Computed values

formula	space group	system	functional	result	measured
L12 MnNi3	Pm-3m	-	rSCAN	DOS within ~0.2 eV of E_F 0.488 states/eV per atom; spin polarization around the Fermi energy -28.21 %; largest local spin magnetic moment μ_spin 3.516 Bohr magnetons	ordered moment = 3.2 μB (for Mn, ordered alloy)
NbRuSr2O6	I4/m, tetragonal	biaxially strained by +1.5% in the (001) plane	PBE	DOS within ~0.2 eV of E_F 0.338 states/eV per atom; spin polarization around the Fermi energy -85.11 %; largest local spin magnetic moment μ_spin 0.769 Bohr magnetons; strain energy 5.077 meV/atom; mean in-plane stress σ_∥ (positive = tensile) 4.446 GPa	-
hexagonal WC	P-6m2, hexagonal	using the WN cell parameters	PBEsol+SOC	DOS within ~0.2 eV of E_F 0.131 states/eV per atom	-
InTiP2	P4/mmm, tetragonal	-	rVV10	DOS within ~0.2 eV of E_F 0.584 states/eV per atom; mean Fermi velocity ⟨v_F⟩ 4.664 10⁵ m/s; Voigt–Reuss–Hill shear modulus 48.52 GPa; Hill-averaged Young's modulus 123.6 GPa; c11 183.8 GPa; c12 70.15 GPa	-
ordered In0.5Al0.5Sb	Cm, monoclinic	biaxially strained by -0.5% in the (100) plane	PBE	DOS within ~0.2 eV of E_F 0.435 states/eV per atom; strain energy 0.530 meV/atom; mean in-plane stress σ_∥ (positive = tensile) -0.463 GPa	-
NiCoFeTi	Pmm2, orthorhombic	using the MnFeCoNi cell parameters	vdW-DF-cx	DOS within ~0.2 eV of E_F 1.040 states/eV per atom; mean Fermi velocity ⟨v_F⟩ 2.367 10⁵ m/s; spin polarization around the Fermi energy 23.77 %; largest local spin magnetic moment μ_spin 1.076 Bohr magnetons	-
Nb2Li2O3Te3	R3, rhombohedral	-	r2SCAN	DOS within ~0.2 eV of E_F 0.482 states/eV per atom	-
Pd3GdB	Pm-3m, cubic	-	revPBE	DOS within ~0.2 eV of E_F 0.692 states/eV per atom; spin polarization around the Fermi energy -2.62 %; largest local spin magnetic moment μ_spin 7.057 Bohr magnetons	-
Pb3Sn2Si3	R3m, rhombohedral	-	SCAN	DOS within ~0.2 eV of E_F 0.389 states/eV per atom	-
Hf4N3	I4/mmm	-	PBE	DOS within ~0.2 eV of E_F 0.429 states/eV per atom	-
Ni	Fm-3m	-	PBE	DOS within ~0.2 eV of E_F 1.700 states/eV per atom; mean Fermi velocity ⟨v_F⟩ 2.768 10⁵ m/s; spin polarization around the Fermi energy -79.74 %; Voigt–Reuss–Hill shear modulus 94.11 GPa; Hill-averaged Young's modulus 243.4 GPa; c11 274.4 GPa	shear modulus = 80 GPa, Young's modulus = 214 GPa (fcc), C11 = 248.1 GPa (single crystal, 300 K)
MoReSe4	P-6m2	-	rev-vdW-DF2	DOS within ~0.2 eV of E_F 0.592 states/eV per atom; spin polarization around the Fermi energy 9.77 %; largest local spin magnetic moment μ_spin 0.286 Bohr magnetons	-